Calculated properties

Q: What does DFT (r2SCAN) give for Yb4Se3S (space group Pm-3m, cubic)?
A: The compression modulus is 58 GPa.

Q: What does HSE06@PBE give for the Na2S (110) surface (space group Fm-3m, cubic) (film 6.8 angstroms in thickness)?
A: The electron affinity χ is 2.20 eV.

Task: estimate the vdW-DF-cx result for the (111) surface of FeCo3 (space group Pm-3m) (4.0 Å film).
Answer: electronic density of states near the Fermi level (within about 0.2 eV) 1.291 states/eV per atom, spin polarization P close to the Fermi level -79.63 % and maximum site-projected spin moment 2.904 μB

Q: What does MACE-MPA-0 (machine-learned potential) give for the LuInO3 (100) surface (space group C2/m, monoclinic) (film 5.8 angstroms in thickness)?
A: The surface energy γ is 0.84 J/m2.

Q: What does RPBE give for CSi2 (space group Imm2)?
A: The electronic density of states near the Fermi level (within about 0.2 eV) is 0.137 states/eV per atom.

Task: estimate the PET-OMat-S (machine-learned potential) result for a neutral N vacancy (next to 1 Ge and 2 Si) in Ge3Si3N8 (space group P-6) (28-atom cell, from the pure elements).
Answer: formation energy E_f 3.94 eV

Q: What does PBE+D3 give for a freestanding sheet of In2SeS (space group P3m1, trigonal) (3-layer)?
A: The hole effective mass (harmonic mean over directions) is 2.034 mₑ.

Task: estimate the DFT (PBE) result for Nb.
Answer: electronic density of states near the Fermi level (within about 0.4 eV) 1.388 states/eV per atom, isotropically averaged Drude plasma energy 9.097 eV and ρ0λ averaged over transport directions 3.958 10⁻¹⁶ Ω m²
As measured, it has a plasma energy of 7.21 eV (from infrared Drude fit, optical) and a product of resistivity and mean free path of 3.72 10⁻¹⁶ Ω m² (the material constant of Mayadas et al.).

Task: estimate the PW91 result for Zn4TeSe2S (space group P-42m, tetragonal) (remark: doubtful: it includes the strain energy of another functional's geometry).
Answer: excess enthalpy over a mechanical mixture of P-43m Zn4Se3S and P-43m Zn4Te3S 13.31 meV/atom

Q: What does revPBE give for a neutral O vacancy (V_O) (site 1 of 2) in GaAl3O6 (space group R3, rhombohedral) (40-atom host supercell, chemical potentials taken from the elemental phases) (remark: doubtful: it includes the strain energy of another functional's geometry)?
A: The formation energy E_f is 5.98 eV.

Task: estimate the DFT (PBE) result for C incorporated on the N sublattice (C_N) in γ-Ge3N4 (space group Fd-3m, cubic) (x_C = 12.5%).
Answer: total spin moment ms of the cell 0.908 μB and maximum site-projected spin moment 0.252 μB

Q: What does PET-OMAD-S (machine-learned potential) give for Ag4Al3In (space group P-6m2, hexagonal)?
A: The C44 is 24.51 GPa, the Γ-point frequency of the computational cell's topmost phonon branch is 252.7 cm^-1, the excess enthalpy over a mechanical mixture of P-6m2 AgAl and P-6m2 AgIn is 25.39 meV/atom, the Poisson's ratio νH in the Hill approximation is 0.390, the vL (polycrystal) is 3.943 km s⁻¹ and the polycrystalline shear wave velocity is 1.677 km s⁻¹.

Q: What does PET-OMat-S (machine-learned potential) give for WGeSi (space group I4mm, tetragonal)?
A: The heat of formation is -0.10 eV per atom.

Q: What does DFT-LDA give for In substituting for Al (site 1 of 3) in Al2O3 (space group R-3) (1 in 16)?
A: The calculated largest eigenvalue gap in the neighborhood of the Fermi level is 5.279 eV and the calculated gap between the highest occupied and lowest unoccupied levels is 5.279 eV.
In experiments on undoped Al2O3 (phase not stated), the band gap is 8.86 eV (perpendicular).

Task: estimate the DFT (r2SCAN) result for the (11-20) surface of CoAuIn4 (space group R-3m) (6.8 Å film).
Answer: electron work function 4.34 eV

Q: What does SCAN give for TaWS3Te (space group P3m1, trigonal)?
A: The electronic density of states near the Fermi level (within about 0.4 eV) is 0.379 states/eV per atom.